Computed values

When AlInO3 (R-3c) is calculated with r²SCAN, the electron effective mass is 0.31 m_e. When CoSbS (P2<sub>1</sub>3) (uniaxial strain ε = -0.5% along [001]) is calculated with LDA, the electron effective mass is 3.76 m_e. When M'-LuTaO4 (P2/c) (+1.5% uniaxial strain along [010], other dimensions held) is calculated with r²SCAN, the electron effective mass is 2.06 m_e. We ran r²SCAN on InGaAlAs<sub>3</sub> (P3m1) and found that its electron effective mass is 0.06 m_e. We ran rev-vdW-DF2 on moschelite (HgI) (at p = 3 GPa) and found that its electron effective mass is 0.14 m_e. We ran GLLB-SC on MgCdZnO<sub>3</sub> (P3m1) (uniaxial strain ε = +1.5% along [1-100]) and found that its electron effective mass is 0.26 m_e. When an atomically thin sheet of SiS<sub>2</sub> is calculated with PBEsol, the electron effective mass is 0.27 m_e. Measurements on SrTiO3 (Pm-3m) find an electron mass of 1.5 mₑ (a cyclotron mass, at a low temperature, by quantum oscillations, on electron-doped single crystals). When SrTiO<sub>3</sub> (P4mm) (ε<sub>biax</sub> = -0.8% in the (001) plane) is calculated with PBEsol, the electron effective mass is 0.55 m_e. When alpha-Li<sub>3</sub>AlH<sub>6</sub> (+3% strain along [0001], no Poisson relaxation) is calculated with MS2, the electron effective mass is 0.65 m_e. We ran PW91 on InSbOF<sub>5</sub> (C2/m) ([001]–[010] shear strain: +6.75%) and found that its electron effective mass is 0.38 m_e. When Cd<sub>2</sub>SSe (P3m1) is calculated with PBE+D4, the electron effective mass is 0.08 m_e. We ran PBE on GaB<sub>2</sub>As<sub>3</sub> (Imm2) (ε<sub>biax</sub> = +1% in the (001) plane) and found that its electron effective mass is 0.28 m_e. In experiments on Si3N4 (amorphous), the electron mass is 0.5 m_e (film, approximate value). We ran GFN1-xTB (tight binding) on α-Si<sub>3</sub>N<sub>4</sub> (ε<sub>biax</sub> = +1.6% in the (0001) plane) and found that its electron effective mass is 0.84 m_e. We ran mBJ on Zn<sub>2</sub>SiGeN<sub>4</sub> (Pc) (ε<sub>biax</sub> = +2% in the (001) plane, all other strains zero) and found that its electron effective mass is 0.29 m_e. When ScBiO3 (R32) is calculated with PBE, the electron effective mass is 2.49 m_e. When Mg3ZnS3Se (Pmm2) (-3% biaxial strain in the (001) plane) is calculated with PBE, the electron effective mass is 0.23 m_e. We ran PBE on Ga<sub>2</sub>AlPAs<sub>2</sub> (Imm2) and found that its electron effective mass is 0.07 m_e. We ran r²SCAN on GaAlB<sub>2</sub>N<sub>4</sub> (Pmm2) and found that its electron effective mass is 0.54 m_e. We ran PBEsol on SnSiGe<sub>2</sub> (I-42d) (ε<sub>biax</sub> = -3% in the (001) plane) (remark: doubtful: the gap is so narrow that the bands may be inverted) and found that its electron effective mass is 0.25 m_e. When Zr<sub>3</sub>HfO<sub>8</sub> (P4/mmm) (at p = 3 GPa) is calculated with LDA, the electron effective mass is 0.76 m_e. We ran rev-vdW-DF2 on ScGe<sub>2</sub>SbSe<sub>5</sub> (P3m1) (ε<sub>biax</sub> = -0.75% in the (0001) plane) and found that its electron effective mass is 0.58 m_e. When Sn<sub>2</sub>SSe (Pmn2<sub>1</sub>) (uniaxial strain ε = -0.5% along [001]) is calculated with vdW-DF-C09 (remark: doubtful), the electron effective mass is 0.22 m_e. We ran PBE on an atomically thin sheet of YInTe<sub>2</sub>Cl<sub>2</sub> (strained +1.2% along both in-plane axes) and found that its electron effective mass is 0.81 m_e. When W<sub>3</sub>MoSe<sub>8</sub> (P-6m2) is calculated with rev-vdW-DF2, the electron effective mass is 0.54 m_e.